DFT results

crystal & symmetry & case & functional & remark & result & observed \\
\hline
Pd2B & Pnnm & -1% uniaxial strain along [001] & HSE06 & - & lowest optical phonon at the zone centre (negative if imaginary) 99.53 cm⁻¹ & - \\
CsSnH2Br & #8 & - & SOGGA & - & static dielectric constant 15.8 & - \\
NbNi & #123 & - & r2SCAN & - & formation energy -0.13 eV per atom & Nb6.5Ni6.5 (alloy, R-3m): formation enthalpy = -293.8 kJ/mol (calorimetry) \\
Hf2SiO & P63/mmc & +1.5% biaxial strain in the (0001) plane & SG4 & doubtful & density of states within about 0.2 eV of the Fermi level 0.311 states/eV per atom & - \\